r2SCAN+rVV10 predicts that WMoS4 (space group P-6m2) ((0001) in-plane biaxial strain of +1.5%, no out-of-plane cell relaxation) has an electron effective mass of 0.60 electron masses. DFT (PBEsol) predicts that LiC (space group Immm) (+1.5% isotropic strain within the (001) plane) has a strain normal to the (001) plane of -0.549 %. MACE-MPA-0 (machine-learned potential) predicts that Co4SnP (space group P-6m2) (at a pressure of 4 GPa) has a volume of 12 Å³ per atom. DFT (PBEsol) predicts that InGa4AlP6 (space group P3m1) has a formation energy of -0.4 eV per atom. DFT (PBE) predicts that Mn2Ni3Sb (space group P-3m1) has a lattice constant a of 4.212 Å and a lattice constant c of 10.47 Å. LAK predicts that TaNb4VN6 (space group P-6) (under uniaxial strain of +2% in the [1-100] direction) has a theoretical band gap of 0.0 eV. DFT (PBEsol) predicts that InGa3O6 (space group R3) has an electron effective mass of 0.20 electron masses. DFT (PBEsol) predicts that PdGe (space group P63/mmc) has a volume of 20 Å³ per atom. Measurements on PdGe (Pnma) find a volume of 15.75 Å³/atom (diffraction).